Calculated properties

[PBE] SnWO5 (space group Pm), under biaxial strain of +1.5% in the (001) plane, other dimensions fixed: computed band gap E_g = 0.42 eV
[PBEsol] GeSi3 (space group P3m1): computed band gap E_g = 0.26 eV
[LAK] La3RuAl2O9 (space group P4/mmm): computed band gap E_g = 0.00 eV
[PBE+D3(BJ)] Mn5SbO12 (space group C2/m), +3.6% (001) biaxial strain: computed band gap E_g = 0.00 eV
[r2SCAN] IrPt3 (space group P4/mmm), +1.2% shear deformation between [100] and [001]: computed band gap E_g = 0.00 eV
[HSE06@PBE] YGa3Al4N8 (space group Pm): computed band gap E_g = 3.61 eV
[PBE] SnGeSeTe (space group Pmm2), +0.75% (001) biaxial strain: computed band gap E_g = 0.00 eV
[HSE06@PBE] NaAgH2O2 (space group Pma2): computed band gap E_g = 2.74 eV
[LAK] indium sesquitelluride (space group Imm2), uniaxial strain ∥ [001]: +3%: computed band gap E_g = 0.62 eV [measured: unstrained In2Te3 (α, F-43m): band gap 1.2 eV (0 K)]
[PBEsol] SrBaZr2O6 (space group Pmm2): computed band gap E_g = 3.13 eV
[HSEsol] Pb3SnO (space group Pm-3m): computed band gap E_g = 0.00 eV
[PBEsol] Fe3Rh (space group Fm-3m): computed band gap E_g = 0.00 eV
[optB88-vdW] epsilon-indium(II) selenide (space group P-6m2) (remark: doubtful: the gap is so narrow that the bands may be crossed or inverted): computed band gap E_g = 0.11 eV [measured: band gap 1.31 eV (4 K, near-band-edge photoluminescence peak)]
[HSEsol] yttrium orthoniobate (space group P-4m2): computed band gap E_g = 3.01 eV [measured: YNbO4 (C2/c): band gap 4.1 eV]
[PBE+D2] InAlO3 (space group P6_3/mmc), under an applied pressure of 3 GPa: computed band gap E_g = 2.27 eV
[PBE] Li2Ca2SbAs (space group Pmm2), uniaxial strain ∥ [100]: +1.2%: computed band gap E_g = 0.00 eV